Simulation summary

According to DFT-LDA, Sn3Zn3SeTe5 [P2/m] (on the lattice of Pb3Zn3SeTe5) has an average DOS within approximately ±0.4 eV of the Fermi level of 0.257 states/eV per atom.

According to GGA-PBEsol, NbMoRuIr5 [Pmm2] has an average DOS within approximately ±0.2 eV of the Fermi level of 0.526 states/eV per atom.

At the r2SCAN meta-GGA level, Y2Zn2Pb [P4/mbm] shows a mean atomic volume of 23.2 Å³/atom.

According to SevenNet-l3i5 (machine-learned potential), Nb2Ti3Mo4 [P-3m1] has a modulus of rigidity (Hill average) of 36.49 GPa, a modulus of elasticity (Hill average) of 102.1 GPa, an elastic constant C11 of 218.7 GPa, an elastic constant C12 of 151.2 GPa, an elastic constant C13 of 143.0 GPa and an elastic constant C33 of 203.0 GPa.

At the r²SCAN+D3(BJ) level, C2As4O4Se3 [C2/c] (remark: doubtful) shows a harmonic mean of the directional hole effective masses of 1.131 m_e.

At the optPBE-vdW level, Sc2Ga3 [Immm] shows an average DOS within approximately ±0.2 eV of the Fermi level of 0.765 states/eV per atom.

According to GGA-PBEsol, orthorhombic Cu2GeSe3 has a mean atomic volume of 21.3 Å³/atom. When Cu2GeSe3 (Cc) is measured, the volume is 21.48 Å³/atom (293 K, diffraction).

According to HISS, Y3IrAl3SnGe [P-6] (+0.75% uniaxial strain along [11-20]) has an average DOS within approximately ±0.2 eV of the Fermi level of 0.199 states/eV per atom.